{"compound": "Ba2BiTaO6", "space_group": "R-3", "system": "-2% biaxial strain in the (0001) plane", "method": "GW (G0W0@PBE)", "calculated smallest direct gap [eV]": 3.557, "measured": "Ba2BiTaO6 (R-3): band gap = 3.2 eV (film, 40 nm, optical absorption)"}
{"compound": "MoS2", "system": "sheet, on the lattice of MoSe2", "method": "DFT (LDA)", "calculated smallest direct gap [eV]": 1.436}